DFT results

r²SCAN gives C2Ge2Nb3Ti (space group No. 156) an a-axis lattice constant of 3.200 angstrom and a c-axis length of 12.71 angstrom.
LDA gives cubic BaZrO3 (space group Pm-3m) a calculated band-gap energy of 3.20 eV. When it is measured, the band gap is 5.0 eV (perovskite, powder, optical spectroscopy).
EV93 gives a neutral In vacancy (site 2 of 2) in NiIn2Te4 (space group I-4) (35-atom cell) a DOS near EF (about ±0.4 eV) of 0.758 states/eV per atom.
PBEsol gives ordered Ta0.5Nb0.5CrB2 (space group No. 8) an atomic volume of 9.7 Å³ per atom.
r²SCAN gives the (100) surface of NaMg2InSe4 (space group I-42m) (12.5 Å film) a calculated band-gap energy of 1.69 eV.
HSE06 gives a neutral palladium monovacancy (V_{Pd}) in Pd2SbZr (space group No. 194) (32-atom cell) a DOS near EF (about ±0.4 eV) of 0.388 states/eV per atom.
HSE06 gives Ba5Sr2 (space group No. 166) (remark: doubtful: it includes the strain energy of another functional's geometry) an E_f of 0.01 eV per atom.
r²SCAN predicts that Nb12Ga6BC5 (space group P-31m) has a DOS near EF (about ±0.4 eV) of 0.386 states/eV per atom.
PBEsol gives Hf5Pd3 (110) (space group No. 123) (11.4 Å film) a work function φ of 3.90 eV.
r2SCAN+SOC gives Hf substituting for Nb in Ti2NbSn (space group P42/mmc) (1 in 8) a substitution energy of -0.01 eV.
r²SCAN gives Au3In3Sb (space group R-3) an a-axis lattice constant of 8.363 angstrom, a c-axis length of 17.05 angstrom, a volumetric mass density of 10.20 g/cc, a mean nearest-neighbour (NN) spacing of 2.785 angstrom and a shortest interatomic distance d_min of 2.770 angstrom.
r2SCAN+SOC predicts that Al2N4ScY (11-20) (space group No. 160) (6.2 Å film) has a surface energy of 2.02 J/m2.
HISS gives a neutral nickel monovacancy (V_{Ni}) in NiTi2 (space group No. 140) (24-atom cell) a DOS near EF (about ±0.4 eV) of 0.848 states/eV per atom.
HSE06 gives Zn substituting for Ga in InGaAl2O6 (space group R3m) (1 in 4) a calculated maximum gap around the Fermi energy of 2.237 eV, a calculated E_LUMO − E_HOMO of 1.465 eV, a total spin magnetic moment of the cell of 1 μ_B and a max. atomic spin moment ms of 0.727 μ_B.
rVV10 gives a neutral Rh vacancy in Zr3MoRh2 (space group P4/mmm) (24-atom cell) a DOS near EF (about ±0.4 eV) of 0.814 states/eV per atom.
PBEsol predicts that Ga2HgPo4 (101) (space group No. 121) (5.5 Å film) has an E_vac − E_VBM of 4.93 eV.
r²SCAN gives Co4CuPt2 (11-20) (space group No. 166) (3.9 Å film) (remark: doubtful: it includes the strain energy of another functional's geometry) a surface energy of 2.05 J/m2.
MACE-MPA-0 (machine-learned potential) gives MgPt2Ti2 (space group No. 127) a frequency of the lowest Γ-point optical mode (negative values denote imaginary frequencies) of 66.18 cm⁻¹.
PBEsol predicts that IrNi5Zn4 (101) (space group No. 123) (5.2 Å film) (remark: doubtful: the cells may differ in a second way, such as a distortion that only some of them made, so their differences needn't come from the stated change) has a DOS near EF (about ±0.2 eV) of 0.930 states/eV per atom.
HISS gives an indium substitutional on molybdenum (In_{Mo}) (site 2 of 2) in Mo2ReS8Zr (space group No. 25) (1 in 4) a DOS near EF (about ±0.4 eV) of 0.225 states/eV per atom.
HSE06 predicts that an aluminum substitutional on germanium (Al_{Ge}) (6-fold site) in BaGe7P12 (space group No. 148) (1 in 14) has a calculated maximum gap around the Fermi energy of 1.686 eV and a calculated E_LUMO − E_HOMO of 0.000 eV. In the lab, undoped BaGe7P12 (R-3) shows a band gap of 1.6 eV (powder, diffuse reflectance).
SG4 gives δ′-NTi2 (101) (14.9 Å film) a DOS near EF (about ±0.2 eV) of 0.677 states/eV per atom.
PBEsol gives Ag3CaIn (space group No. 107) an atomic volume of 21.9 Å³ per atom.
HSE06 predicts that a sheet of PbO (space group P63mc) (2 layers) has a calculated band-gap energy of 2.85 eV. In experiments on PbO (P4/nmm), the band gap is 1.94 eV (an indirect gap, at 300 K, by optical absorption, on a single crystal).